When AlN (P63mc) is measured, the shear modulus is 128 GPa (isotropic average), the Young's modulus is 320 GPa (295 K, ultrasonic pulse-echo overlap), the Poisson's ratio is 0.237 (ceramic), the longitudinal speed of sound is 10.45 km/s (ceramic, sintered, 1-2% porosity, typical value) and the transverse speed of sound is 6333 m/s (wurtzite). PBEsol gives wurtzite AlN in P63mc a modulus of rigidity (Hill average) of 119.8 GPa, a Young's modulus E in the Hill approximation of 300.2 GPa, a largest normal-mode wavenumber at the simulation cell's Brillouin-zone center of 719.0 1/cm, a ν<sub>H</sub> of 0.253, a speed of sound (longitudinal, polycrystalline) of 10.55 km s⁻¹ and a S-wave velocity of the polycrystalline material of 6.069 km s⁻¹. LDA predicts that B1 CaTe has a modulus of rigidity (Hill average) of 27.60 GPa, a Young's modulus E in the Hill approximation of 68.60 GPa, a c<sub>11</sub> of 104.9 GPa, a c<sub>12</sub> of 14.25 GPa, a c<sub>44</sub> of 19.56 GPa and a largest normal-mode wavenumber at the simulation cell's Brillouin-zone center of 182.5 1/cm. PET-OMAD-S (machine-learned potential) predicts that Ba3Li in Fm-3m has a modulus of rigidity (Hill average) of 3.37 GPa, a Young's modulus E in the Hill approximation of 8.74 GPa, a largest normal-mode wavenumber at the simulation cell's Brillouin-zone center of 156.2 1/cm, a ν<sub>H</sub> of 0.297, a speed of sound (longitudinal, polycrystalline) of 1.787 km s⁻¹ and a S-wave velocity of the polycrystalline material of 0.961 km s⁻¹. PBEsol gives rubidium yttrium sulfide (RbYS<sub>2</sub>) in R-3m, #166 (biaxially strained by -0.8% in the (0001) plane) a modulus of rigidity (Hill average) of 29.38 GPa, a Young's modulus E in the Hill approximation of 73.31 GPa, a c<sub>11</sub> of 93.15 GPa, a c<sub>12</sub> of 26.48 GPa and a c<sub>13</sub> of 27.41 GPa. PET-OMAD-S (machine-learned potential) gives LiPd2Sn in Fm-3m a modulus of rigidity (Hill average) of 17.28 GPa, a Young's modulus E in the Hill approximation of 49.38 GPa, a c<sub>11</sub> of 116.2 GPa, a c<sub>12</sub> of 115.9 GPa, a c<sub>44</sub> of 56.78 GPa and a ν<sub>H</sub> of 0.429. PBEsol predicts that rock-salt BaSe in Fm-3m has a modulus of rigidity (Hill average) of 22.78 GPa, a Young's modulus E in the Hill approximation of 57.51 GPa, a c<sub>11</sub> of 93.66 GPa, a c<sub>12</sub> of 13.69 GPa, a c<sub>44</sub> of 15.34 GPa and a ν<sub>H</sub> of 0.262. PBE gives rocksalt SrTe in Fm-3m, #225 a modulus of rigidity (Hill average) of 20.31 GPa, a Young's modulus E in the Hill approximation of 50.40 GPa, a c<sub>11</sub> of 75.15 GPa, a c<sub>12</sub> of 10.98 GPa, a c<sub>44</sub> of 14.83 GPa and a largest normal-mode wavenumber at the simulation cell's Brillouin-zone center of 118.4 1/cm. PBEsol predicts that rocksalt SrS in Fm-3m, #225 has a modulus of rigidity (Hill average) of 34.65 GPa, a Young's modulus E in the Hill approximation of 85.45 GPa, a c<sub>11</sub> of 122.9 GPa, a c<sub>12</sub> of 18.55 GPa and a c<sub>44</sub> of 26.20 GPa. As measured, VN (NaCl type, Fm-3m) has a shear modulus of 142 GPa and a Young's modulus of 357 GPa. PET-OMAD-S (machine-learned potential) gives WC-type VN in P-6m2, #187 a modulus of rigidity (Hill average) of 257.5 GPa, a Young's modulus E in the Hill approximation of 605.1 GPa, a c<sub>11</sub> of 618.0 GPa, a c<sub>12</sub> of 123.4 GPa, a c<sub>13</sub> of 128.4 GPa and a c<sub>33</sub> of 818.2 GPa. PET-OMat-S (machine-learned potential) predicts that niobium aluminum carbide (NbAlC<sub>2</sub>) in P3m1, #156 has a modulus of rigidity (Hill average) of 88.38 GPa, a Young's modulus E in the Hill approximation of 230.4 GPa, a c<sub>11</sub> of 313.6 GPa, a c<sub>12</sub> of 195.7 GPa, a c<sub>13</sub> of 96.11 GPa and a c<sub>33</sub> of 358.0 GPa. PET-MAD-S 1.6 (machine-learned potential) gives indium scandium nitride (InScN<sub>2</sub>) in P3m1, #156 a modulus of rigidity (Hill average) of 47.28 GPa, a Young's modulus E in the Hill approximation of 126.7 GPa, a c<sub>11</sub> of 221.4 GPa, a c<sub>12</sub> of 115.7 GPa, a c<sub>13</sub> of 106.0 GPa and a c<sub>33</sub> of 137.7 GPa. Experiment gives CsI (Pm-3m) a shear modulus of 7.2 GPa. Experiment gives CsI (cubic, Pm-3m) a Young's modulus of 18 GPa (polycrystal, 293 K). PBEsol gives NaCl-type CsI a modulus of rigidity (Hill average) of 4.43 GPa, a Young's modulus E in the Hill approximation of 11.57 GPa, a c<sub>11</sub> of 24.92 GPa, a c<sub>12</sub> of 2.56 GPa and a c<sub>44</sub> of 2.10 GPa. PET-OMat-S (machine-learned potential) predicts that MoTaW2 in P4/mmm has a modulus of rigidity (Hill average) of 97.30 GPa, a Young's modulus E in the Hill approximation of 259.2 GPa, a c<sub>11</sub> of 382.8 GPa, a c<sub>12</sub> of 215.2 GPa, a c<sub>13</sub> of 175.6 GPa and a c<sub>33</sub> of 419.1 GPa. PBEsol gives SiSn in P-6m2 a modulus of rigidity (Hill average) of 37.20 GPa, a Young's modulus E in the Hill approximation of 92.84 GPa, a c<sub>11</sub> of 119.1 GPa, a c<sub>12</sub> of 37.51 GPa, a c<sub>13</sub> of 25.28 GPa and a c<sub>33</sub> of 138.3 GPa. PET-OMAD-S (machine-learned potential) gives NiAs-type TiAs a modulus of rigidity (Hill average) of 54.99 GPa, a Young's modulus E in the Hill approximation of 142.6 GPa, a c<sub>11</sub> of 168.8 GPa, a c<sub>12</sub> of 57.10 GPa, a c<sub>13</sub> of 126.0 GPa and a c<sub>33</sub> of 176.3 GPa. PBE predicts that beta-Mg3As2 in P-3m1 has a modulus of rigidity (Hill average) of 22.83 GPa, a Young's modulus E in the Hill approximation of 59.95 GPa, a c<sub>11</sub> of 96.82 GPa, a c<sub>12</sub> of 45.85 GPa and a c<sub>13</sub> of 27.04 GPa.